Simulation summary

| Crystal | Symmetry | System | Theory | Remark | Result | measured |
|---|---|---|---|---|---|---|
| GaIn3Te2Se2 | P3m1 | under uniaxial strain of -4.5% in the [1-100] direction | PET-OMAD-S+D3(BJ) (machine-learned potential) | without LO-TO splitting | highest Γ-point phonon frequency 256 cm⁻¹ | - |
| Zn2HgCd3S6 | Cm | under uniaxial strain of +2.4% in the [100] direction | r²SCAN | - | V/N 23.6 Å^3/atom | - |
| copper (Cu) | - | - | PBE | - | V/N 12.1 Å^3/atom | volume 11.60 Å³/atom (diffraction) |
| FeCuSrO3 | P2/m | - | rigid-ion Morse (force field) | doubtful: it relaxed to a cell whose proportions differ from the given one's by over 8%; without LO-TO splitting | highest Γ-point phonon frequency 778 cm⁻¹ | - |